| formula | space group | case | method | remark | highest zone-center phonon [cm-1] | expt. |
|---|---|---|---|---|---|---|
| rock-salt indium nitride | Fm3̄m, #225 | under uniaxial strain of -3% in the [110] direction | SevenNet-l3i5 (machine-learned potential) | without LO-TO splitting | 315 | InN (F-43m): highest zone-centre phonon = 457 cm⁻¹ (film, Raman scattering) |
| Pt₄Ru | R3̄m, #166 | - | DFT (r2SCAN) | without LO-TO splitting | 217 | - |
| B1 zinc selenide | - | - | DFT (PBEsol) | without LO-TO splitting | 82 | ZnSe (zinc blende, F-43m): highest zone-centre phonon = 205 cm⁻¹ (powder, 300 K, Raman scattering) |
| O₄SbSc | Cmmm, #65 | under uniaxial strain of -1.6% in the [010] direction | DFT (r2SCAN) | without LO-TO splitting | 787 | - |
| PtS₄Sn | P2/m, #10 | - | PET-OMAD-S (machine-learned potential) | without LO-TO splitting | 360 | - |
| AsCu₃SSe₃ | R3m, #160 | under 4 GPa | DFT (r2SCAN) | without LO-TO splitting | 323 | - |
| 1T-platinum disulfide | - | ε_biax = -1.5% in the (101̄0) plane | GFN1-xTB (tight binding) | without LO-TO splitting | 322 | PtS2 (P-3m1): highest zone-centre phonon = 343 cm⁻¹ (film, Raman) |
| BeCd₅Se₂Te₄ | P3m1, #156 | - | DFT (r2SCAN) | without LO-TO splitting | 451 | - |
| MoAl4 | I4/m | - | SOGGA | without LO-TO splitting | 383 | - |
| F (fluorine) | R3̄m, #166 | under 2 GPa | rVV10 | without LO-TO splitting | 895 | - |
| Sn4GeSi3 | R3m | - | hybrid DFT (HSE06) | without LO-TO splitting | 457 | - |
| Bi₂Cl₂STe | P3m1, #156 | +2% uniaxial deformation along [0001], cell otherwise fixed | PET-MAD-S 1.6+D3(BJ) (machine-learned potential) | without LO-TO splitting | 252 | - |